| formula | symmetry | case | functional | result | experiment |
|---|---|---|---|---|---|
| Hf4CN3 | Pm-3m | +0.5% biaxial strain in the (001) plane | r²SCAN+rVV10 | DOS near EF (about ±0.2 eV) 0.260 states/eV per atom | - |
| tetragonal RbKFeF4 | P4/mmm | - | PBE+U | net magnetization 0.00 μ_B/atom | - |
| monoclinic Pt3Cd3SnSb | Pm | (100)-plane biaxial strain: +2% | PET-OMat-S (machine-learned potential) | atomic volume 21.4 Å^3/atom | - |
| tetragonal CsNa2CuS2 | P4mm | - | DFT (PBEsol) | lowest optical phonon frequency at Γ (imaginary shown as negative) -65.02 1/cm | - |
| trigonal Sn5C7Si4 | P3m1 | - | PET-OMAD-S (machine-learned potential) | heat of formation 0.83 eV/atom | - |
| Ba2ZrTiO6 | Amm2 | - | DFT (PBEsol) | mass per unit volume 6.120 g/cm^3; average nearest-neighbor distance 2.125 Å; length of lattice vector a 8.083 Å; lattice parameter b 5.834 Å; c 5.866 Å; mean bond length between the Zr site and its 6 nearest neighbours 2.081 Å | - |
| orthorhombic Rb2Pd3Se4 | Fddd | +0.5% uniaxial deformation along [010] | DFT (r2SCAN) | length of lattice vector a 6.387 Å; lattice parameter b 11.22 Å; c 27.57 Å; mass per unit volume 5.418 g/cm^3; average nearest-neighbor distance 2.737 Å; min. Pd–1NN distance 2.467 Å | Rb2Pd3Se4 (Fddd): a = 11.076 Å (Guinier X-ray powder diffraction, on the paper's own axes) |
| monoclinic GeSiN2O | P2_1 | (010)-plane biaxial strain: -0.75% | DFT (PBEsol) | length of lattice vector a 5.332 Å; lattice parameter b 4.995 Å; c 5.348 Å; mass per unit volume 3.779 g/cm^3; average nearest-neighbor distance 1.696 Å; min. Si–1NN distance 1.633 Å | - |
| SrSi2 | I4/mmm | - | MACE-MPA-0 (machine-learned potential) | atomic volume 28.1 Å^3/atom | SrSi2 (P4132): volume 23.26 Å³/atom (diffraction) |
| Sr3CoIrO6 | R-3c | +4.5% biaxial strain in the (0001) plane | CHGNet 0.3.0 (machine-learned potential) | strain energy Es 23.38 meV per atom; average in-plane normal stress (+ tensile, − compressive) 5.702 GPa | - |
| tetragonal IrCuHg2 | P4/mmm | - | DFT (PBE) | atomic volume 17.0 Å^3/atom | - |
| LaPt2Si2 | P4/nmm | - | DFT (PBE) | atomic volume 18.6 Å^3/atom | - |